Computed values

We ran mBJ on cristobalite-like BPO$_{4}$ (under 1.5 GPa) and found that its CBM effective mass is 0.67 m0.
When δ′-NbN in P63/mmc (-2% biaxial strain in the (0001) plane) is calculated with DFT (r2SCAN), the volume per atom is 10.3 Å³/atom. When unstrained NbN (P63/mmc) is measured, the volume is 10.55 Å³/atom (diffraction).
When K5Na3S4 in P-43m is calculated with DFT (LDA), the volume per atom is 27.6 Å³/atom.
We ran DFT (r2SCAN) on zinc blende CdTe in F$\bar{4}$3m, #216 (ε$_{biax}$ = +2.4% in the (001) plane) and found that its CBM effective mass is 0.09 m0. In experiments on unstrained CdTe (zincblende, F-43m), the electron mass is 0.096 m_e (298 K).